Compound, Symmetry, System, Method, Result, observed
half-Heusler LuPtSb, -, -, DFT-HSE06, theoretical Eg^dir 0.42 eV, -
Cs2(PF6)I, "P312, trigonal", -, r²SCANh, theoretical Eg^dir 5.03 eV; crystallographic density Dx 2.73 g/cc; energy relative to competing phases 31 meV atom⁻¹, -
Li2Mg3Te4, "P-3m1, trigonal", -, HSEsol, theoretical Eg^dir 2.73 eV; crystallographic density Dx 4.55 g/cc; energy relative to competing phases 28 meV atom⁻¹, -
Cs2Rb2Al5F19, P4/mmm, -, DFT-r2SCAN, theoretical Eg^dir 6.65 eV, -
iron(II) chromate, "I-4, tetragonal", -, DFT-HSE06, theoretical Eg^dir 1.64 eV, -
erniggliite (Tl2SnAs2S6), -, -, DFT-PBE, theoretical Eg^dir 1.13 eV, "optical gap = 1.68 eV (at an unstated temperature, by diffuse reflectance)"
Cs2Mn2V2O9, "R-3m, rhombohedral", -, r²SCAN+U, theoretical Eg^dir 2.12 eV, -
lutetium oxide, "R-3c, rhombohedral", spin-restricted, DFT-HSE06, theoretical Eg^dir 5.87 eV; crystallographic density Dx 9.63 g/cc, "Lu2O3 (Ia-3): density = 9.41 g/cm³; Lu2O3 (cubic, Ia-3): band gap = 5.8 eV"
MnHfF8, "C2/c, monoclinic", -, DFT-HSE06, theoretical Eg^dir 4.71 eV, -
orthorhombic silicon disulfide, -, -, DFT-HSE06, theoretical Eg^dir 4.21 eV, -
LiFeSe2, "R3m, rhombohedral", -, DFT-HSE06, theoretical Eg^dir 1.68 eV, -
BaCa2(O2)3, "P63/mcm, hexagonal", -, DFT-r2SCAN, theoretical Eg^dir 2.90 eV, -